Calculated properties

crystal	space group	case	functional	result	measured
ordered Ga2Se0.5S2.5	Pmm2, #25	-	r2SCAN+rVV10	mean atomic volume 21.9 Å³ per atom	-
KNiCoTe2	I-4m2, #119	double counting: fixed, kelvin: 600	PBEsol+DMFT at 600 K with a fixed double counting	share of the density of states projected onto magnetic ions at the poorer gap edge in dynamical mean-field theory (0 if there is no gap or a wide band sets it) 0.0 %	-
ordered Na0.5Li0.5BaF3	R-3, #148	-	DFT (r2SCAN)	magnetic moment per atom 0.00 μB/atom	-
magnesium ferrite (MgFe2O4)	R3m, #160	-	DFT (r2SCAN)	mean atomic volume 10.5 Å³ per atom	MgFe2O4 (P4122): volume 9.98 Å³/atom (diffraction)
CsNO3	Pmmn	-	DFT (r2SCAN)	modulus of rigidity (G) 10 GPa; modulus of elasticity in tension 26 GPa	-
Lu2O2(SeO4)	C2/c, #15	-	hybrid DFT (HSE06)	E_form -2.33 eV atom⁻¹	-
YMoSbO6	P21, #4	-	DFT-PBE	magnetic moment per atom 0.00 μB/atom	-
Mg2Al2SbSe5	P-3m1, #164	-	r2SCAN+rVV10	mass of selenium liberated in step 1 relative to initial sample mass 19.1 %	-
magnesium hexafluorosilicate (MgSiF6)	I4/m, #87	-	hybrid DFT (HSE06)	magnetic moment per atom 0.00 μB/atom	-
BeGa2O4	Pm, #6	-	DFT (r2SCAN)	magnetic moment per atom 0.00 μB/atom	-
UCuP2	I4/mmm, #139	-	DFT-PBE	E_form -0.67 eV atom⁻¹	-
CdTiTeO6	P312, #149	-	r2SCAN+rVV10	E_form -1.97 eV atom⁻¹	-
Pr3MgBi5	P63/mcm, #193	-	DFT (r2SCAN)	mean atomic volume 30.2 Å³ per atom	-
Cs2TlMoF6	Fm-3m, #225	-	DFT-PBE	mean atomic volume 21.9 Å³ per atom	volume 20.72 Å³/atom (diffraction)
As3SeS5I	P-1, #2	-	r2SCAN+D4	crystal density 3.31 g/cm3; E_hull (compound itself excluded from the hull) 100 meV atom⁻¹	-
BaLa4NiSe4	R-3m	-	r2SCAN+rVV10	E_form -1.84 eV atom⁻¹	-